Computed values

Compound & Symmetry & System & Functional & Cell volume per atom [Å^3/atom] & lab value \\
\hline
Co-Au compound Co3Au & Pm-3m & - & DFT (LDA) & 12 & - \\
Ta3NbCN3 & Cm & at 6 GPa & DFT-PBEsol & 13 & - \\
WMoS3Se & P3m1 & -1.5% [0001] uniaxial strain & PBE+D3(BJ) & 18 & - \\
Al4NP2As & R3m & - & DFT-PBE & 19 & - \\
calcium copper oxide (CaCu2O2) & I4_1/amd & - & DFT-PBE & 14 & - \\
silver antimony sulfide & R-3m & - & MACE-MPA-0 (machine-learned potential) & 22 & AgSbS2 (C2/c): volume = 23.17 Å³/atom (diffraction) \\
lead niobium tin sulfide (Pb2NbSnS6) & P4/mmm & - & MACE-MPA-0 (machine-learned potential) & 24 & - \\
alpha-sodium aluminate & - & (0001) biaxial strain, ε = -1.2% & PBE+D3 & 9 & - \\
sodium magnesium arsenide (NaMgAs) & P4/nmm & -0.75% [001] uniaxial strain & revPBE & 24 & unstrained NaMgAs (P4/nmm): volume = 23.26 Å³/atom (diffraction) \\
Li12Ga4SO11 & Amm2 & - & PET-OMat-S (machine-learned potential) & 11 & - \\
gallium aluminum phosphide (Ga5AlP6) & Pm & - & PET-OMat-S (machine-learned potential) & 21 & - \\
copper silicide (Cu2Si) & P6_3/mmc & at 6 gigapascals & DFT-r2SCAN & 12 & - \\
gallium aluminum arsenide (GaAl2As3) & Imm2 & - & DFT-PBE & 24 & - \\
Al2AsP & P3m1 & P3m1 order with 33% unlike pairs & DFT (LDA) & 21 & - \\
Nb-Co-Ni-Ga compound Nb3Co8NiGa4 & Pm-3m & - & DFT-PBE & 13 & - \\
AlB3As4 & P-6m2 & - & PBE+D3(BJ) & 20 & - \\